Simulation summary

* Sr₂RuFeO₆ in #123, +1.5% uniaxial strain along [110]: PBEsol magnetization M 0.48 μ_B/atom
* HfVS₄ in #12, spins alternating (001) planes: PBE+D3(BJ) magnetization M 0.00 μ_B/atom
* MnAl in #221: LDA magnetization M 0.87 μ_B/atom
* K₂MnAlF₇ in #74: PBE+U magnetization M 0.00 μ_B/atom
* TiReSe₄ in #187, on the lattice of WReSe4: vdW-DF-cx magnetization M 0.00 μ_B/atom
* Fe₂Ni₂O in #65, -1.5% uniaxial strain along [001]: PBE magnetization M 1.50 μ_B/atom
* VFeN₂ in #115: PBEsol magnetization M 0.15 μ_B/atom
* PdMn in #221, on the lattice of NiMn: PBE magnetization M 2.12 μ_B/atom
* Li₂CoCl₄ in #65, +0.5% uniaxial strain along [010]: r2SCANh magnetization M 0.43 μ_B/atom [experiment: unstrained Li2CoCl4 (Cmmm): saturation moment per atom = 0.34 μB (powder, in a saturating field, 2.5 K, SQUID magnetisation at 70 kOe)]
* Fe5Co2In12 in P-1: PBE magnetization M 0.69 μ_B/atom
* Cr₂SeTe in #187: PBEsol magnetization M 1.72 μ_B/atom
* Fe₆CoNi in #123: LDA magnetization M 2.16 μ_B/atom